crystal	symmetry	case	method	remark	result	observed
AuGaO₂	No. 166	at 5 GPa	HSE	-	cell parameter a 2.980 Å; cell length c 18.28 Å; density ρ 10.58 g/cm^3; ⟨dNN⟩ 2.002 Å; shortest O–X distance (X in the first shell) 1.982 Å; longest O bond length in the first coordination shell 2.063 Å	-
PtNi₃	No. 166	+4.5% shear strain between [1-100] and [0001]	HISS	doubtful: the cell isn't fully relaxed	net magnetization 0.83 Bohr magnetons per atom	unstrained Ni0.75Pt0.25 (alloy): saturation moment per atom = 0.44 μB
HfPt3S8	P-3m1	+1.5% biaxial strain in the (0001) plane	HSE06+D3(BJ)	-	volume per atom 18.3 Å³ per atom	-
kotulskite (palladium monotelluride)	-	+1.2% biaxial strain in the (10-10) plane	HSE	-	computed Eg 0.00 eV	unstrained PdTe (NiAs type, P63/mmc): band gap = 0 eV (a metal, no gap)
Heusler TiFe2Sn	Fm-3m	-	HSEsol	-	volume per atom 12.9 Å³ per atom	volume = 13.96 Å³/atom (diffraction)
Cs₂AgGaF₆	No. 225	-	r²SCAN	-	density ρ 5.446 g/cm^3; ⟨dNN⟩ 2.210 Å; cell parameter a 8.793 Å; mean bond length at the Cs site for 12-fold coordination 3.122 Å	-
ordered ScSe₀.₅Te₀.₅	No. 166	-	AM05	-	volume per atom 22.1 Å³ per atom	-
PtAl₄Si	No. 123	-	PET-OMat-S (machine-learned potential)	-	GH 37.50 GPa; Hill Young's modulus EH 98.97 GPa; elastic stiffness constant C11 151.8 GPa; elastic stiffness constant C12 65.74 GPa; elastic stiffness constant C13 69.62 GPa; elastic stiffness constant C33 115.3 GPa	-